Computed values

PBEsol run on NbMoCN [C2] finished: minimum first-shell distance around C = 2.156 Å, longest C bond length in the first coordination shell = 2.234 Å
PET-MAD-S 1.6 (machine-learned potential) run on monoclinic Sn₂Ge₃SiN₈ [#6] finished: K0 = 143 GPa
r2SCAN run on monoclinic ordered Mg₀.₅Zn₀.₅O [#8], -2.4% uniaxial deformation along [010] finished: electron effective mass = 0.30 m_e
GFN1-xTB (tight binding) run on 2H-indium arsenide, (0001) biaxial strain, ε = -0.5% (remark: without LO-TO splitting) finished: highest Γ-point phonon frequency = 234 1/cm [expt.: InAs (P63mc): highest zone-centre phonon = 217.2 cm⁻¹ (nanostructure, 78 K, Raman scattering)]